Calculated properties

lithium orthovanadate (space group P-43m) by r2SCAN (remark: without LO-TO splitting) -> top optical phonon 835 cm⁻¹ [experiment: Li3VO4 (Pmn21): highest zone-centre phonon = 884 cm⁻¹ (powder, infrared absorption)]
NaLiMoO4 (space group Imma) by r2SCAN (remark: without LO-TO splitting) -> top optical phonon 910 cm⁻¹
F4H3Na (space group R32) by r2SCAN (remark: without LO-TO splitting) -> top optical phonon 2931 cm⁻¹
cadmium iodate (space group P21) by PBEsol (remark: without LO-TO splitting) -> top optical phonon 775 cm⁻¹ [experiment: Cd(IO3)2 (P212121): highest zone-centre phonon = 813 cm⁻¹ (powder, 35 K, infrared absorbance)]
CdF6Hf (space group R-3) by r2SCAN (remark: without LO-TO splitting) -> top optical phonon 651 cm⁻¹
Be7N6Si (space group P31m) by r2SCAN (remark: without LO-TO splitting) -> top optical phonon 1105 cm⁻¹
HfN2Sr (space group P63/mmc) by r2SCAN+rVV10 (remark: without LO-TO splitting) -> top optical phonon 627 cm⁻¹
BCl3H4Li4 (space group Cmc21) by r2SCAN (remark: without LO-TO splitting) -> top optical phonon 2478 cm⁻¹
titanium azide trichloride (space group Cm) by r2SCAN+rVV10 (remark: without LO-TO splitting) -> top optical phonon 2208 cm⁻¹
AsCdS3 (space group C2/m) by r2SCAN+rVV10 (remark: without LO-TO splitting) -> top optical phonon 420 cm⁻¹
Ca2TiSiO6 (space group P21/c) by r2SCAN (remark: without LO-TO splitting) -> top optical phonon 867 cm⁻¹
neodymium dititanate (space group I-42d) by r2SCAN (remark: without LO-TO splitting) -> top optical phonon 749 cm⁻¹
BiMoO6Sb (space group Pca21) by r2SCAN (remark: without LO-TO splitting) -> top optical phonon 965 cm⁻¹
KAcO2 (space group P63/mmc) by r2SCAN (remark: without LO-TO splitting) -> top optical phonon 410 cm⁻¹
CaAl2O4 (space group C2) by r2SCAN (remark: without LO-TO splitting) -> top optical phonon 913 cm⁻¹
NaPSn (space group P63mc) by r2SCAN+rVV10 (remark: without LO-TO splitting) -> top optical phonon 328 cm⁻¹
KBiTi2O6 (space group C2/m) by HSE06 (remark: without LO-TO splitting) -> top optical phonon 626 cm⁻¹
Mo2O11V2 (space group C2) by r2SCAN+rVV10 (remark: without LO-TO splitting) -> top optical phonon 1012 cm⁻¹
N2SrTi (space group P4/nmm) by r2SCAN+rVV10 (remark: without LO-TO splitting) -> top optical phonon 828 cm⁻¹
calcium peroxide (space group Pnma) by HSE06 (remark: without LO-TO splitting) -> top optical phonon 958 cm⁻¹
potassium metaantimonate (space group R-3) by r2SCAN (remark: without LO-TO splitting) -> top optical phonon 656 cm⁻¹
zinc ultraphosphate (space group P21/c) by r2SCAN (remark: without LO-TO splitting) -> top optical phonon 1345 cm⁻¹
BaW2TeO9 (space group P21) by r2SCAN (remark: without LO-TO splitting) -> top optical phonon 951 cm⁻¹
cesium arsenate (space group Pnma) by r2SCAN+rVV10 (remark: without LO-TO splitting) -> top optical phonon 805 cm⁻¹
AgGa2HO4 (space group R-3m) by r2SCAN+rVV10 (remark: without LO-TO splitting) -> top optical phonon 1326 cm⁻¹
BiCs2F6Rb (space group Fm-3m) by r2SCAN (remark: without LO-TO splitting) -> top optical phonon 469 cm⁻¹
BeKP (space group P63/mmc) by HSE06 (remark: without LO-TO splitting) -> top optical phonon 616 cm⁻¹
HfGeTe4 (space group Cmc21) by r2SCAN+rVV10 (remark: without LO-TO splitting) -> top optical phonon 229 cm⁻¹ [experiment: highest zone-centre phonon = 229.3 cm⁻¹ (single crystal, polarized Raman)]
indium titanate (space group Imm2) by PBE (remark: without LO-TO splitting) -> top optical phonon 756 cm⁻¹
ClK3O (space group Pnma) by r2SCAN+rVV10 (remark: without LO-TO splitting) -> top optical phonon 340 cm⁻¹
Cu4Se4Ti (space group P-43m) by r2SCAN (remark: without LO-TO splitting) -> top optical phonon 331 cm⁻¹
double perovskite AgCs2F6In by r2SCAN (remark: without LO-TO splitting) -> top optical phonon 492 cm⁻¹